First-principles data

DFT (PBE) predicts that lacunar spinel AlMo4S8 [F-43m, #216] has a volume per atom of 18 Å^3/atom. In experiments on it, the volume is 17.65 Å³/atom (diffraction).
r2SCAN meta-GGA gives defect chalcopyrite MnGa2Se4 a volume per atom of 25 Å^3/atom. Experiment gives MnGa2Se4 (I-4) a volume of 24.76 Å³/atom (diffraction).
DFT (PBE) predicts that Y3BiTe6 [Pm] has a volume per atom of 37 Å^3/atom.
r2SCAN meta-GGA gives Ca2Co3Ni3B4 [P6/mmm, #191] a volume per atom of 11 Å^3/atom.